Simulation summary

| Formula | Symmetry | Method | Remark | Result | expt. |
|---|---|---|---|---|---|
| YMnTiSn2 | I-4m2, #119 | MACE-MPA-0 (machine-learned potential) | - | C44 33.39 GPa; Poisson's ratio (Voigt–Reuss–Hill average) 0.326 | - |
| Nb3MoRu2 | P4/mmm, #123 | GGA-PBEsol | - | C44 79.05 GPa; Poisson's ratio (Voigt–Reuss–Hill average) 0.357; longitudinal sound speed in the polycrystalline material 5.892 km s⁻¹; S-wave velocity of the polycrystalline material 2.775 km s⁻¹; θ_D^el 371.0 K | - |
| V2Rh2In | I4/mmm, #139 | MACE-MPA-0 (machine-learned potential) | - | C44 69.93 GPa; Poisson's ratio (Voigt–Reuss–Hill average) 0.343; longitudinal sound speed in the polycrystalline material 4.912 km s⁻¹; S-wave velocity of the polycrystalline material 2.399 km s⁻¹; θ_D^el 324.5 K | - |
| MgTiO3 | I4/m | SevenNet-0 (machine-learned potential) | - | C44 37.71 GPa; Poisson's ratio (Voigt–Reuss–Hill average) 0.232; longitudinal sound speed in the polycrystalline material 5.538 km s⁻¹; S-wave velocity of the polycrystalline material 3.271 km s⁻¹; θ_D^el 445.1 K | MgTiO3 (R-3): Debye temperature 687 K (from elastic constants, from the density and sound velocities measured by Liebermann); MgTiO3 (ilmenite structure, R-3): longitudinal speed of sound 8.38 km/s (polycrystal), transverse speed of sound 4.49 km/s (polycrystal) |
| NiCoSn4 | I422, #97 | PET-OMat-S (machine-learned potential) | - | C44 31.37 GPa; Poisson's ratio (Voigt–Reuss–Hill average) 0.294; longitudinal sound speed in the polycrystalline material 4.128 km s⁻¹; S-wave velocity of the polycrystalline material 2.231 km s⁻¹; θ_D^el 278.3 K | - |
| Zr5IrIn4 | P4/mmm, #123 | PET-OMat-S (machine-learned potential) | - | C44 70.20 GPa; Poisson's ratio (Voigt–Reuss–Hill average) 0.326; longitudinal sound speed in the polycrystalline material 4.224 km s⁻¹; S-wave velocity of the polycrystalline material 2.146 km s⁻¹; θ_D^el 258.3 K | - |
| Na2BeGeP2 | P3m1 | PET-OMAD-S (machine-learned potential) | - | C44 21.41 GPa; Poisson's ratio (Voigt–Reuss–Hill average) 0.188 | - |
| ordered SnS0.25Te0.75 | R3m, #160 | r²SCAN | - | C44 16.85 GPa; Poisson's ratio (Voigt–Reuss–Hill average) 0.235; longitudinal sound speed in the polycrystalline material 2.425 km s⁻¹; S-wave velocity of the polycrystalline material 1.427 km s⁻¹; θ_D^el 148.3 K | - |
| V5Ru4Co | P4/mmm, #123 | PET-OMat-S (machine-learned potential) | - | C44 91.35 GPa; Poisson's ratio (Voigt–Reuss–Hill average) 0.352; longitudinal sound speed in the polycrystalline material 5.859 km s⁻¹; S-wave velocity of the polycrystalline material 2.796 km s⁻¹; θ_D^el 395.1 K | - |
| Fe3TlCd2 | P4/mmm | SevenNet-l3i5 (machine-learned potential) | - | C44 52.92 GPa; Poisson's ratio (Voigt–Reuss–Hill average) 0.383; longitudinal sound speed in the polycrystalline material 4.178 km s⁻¹; S-wave velocity of the polycrystalline material 1.817 km s⁻¹; θ_D^el 240.2 K | - |
| CaMn3SiGe3O12 | R-3, #148 | GGA-PBEsol | not the ground state | C44 112.0 GPa; largest on-site spin moment 4.226 μB; Poisson's ratio (Voigt–Reuss–Hill average) 0.261; longitudinal sound speed in the polycrystalline material 8.065 km s⁻¹; S-wave velocity of the polycrystalline material 4.585 km s⁻¹; θ_D^el 713.0 K | - |
| Cs3O4F | I4/mmm, #139 | SevenNet-0 (machine-learned potential) | - | C44 6.61 GPa; Poisson's ratio (Voigt–Reuss–Hill average) 0.294; longitudinal sound speed in the polycrystalline material 2.869 km s⁻¹; S-wave velocity of the polycrystalline material 1.550 km s⁻¹; θ_D^el 174.0 K | - |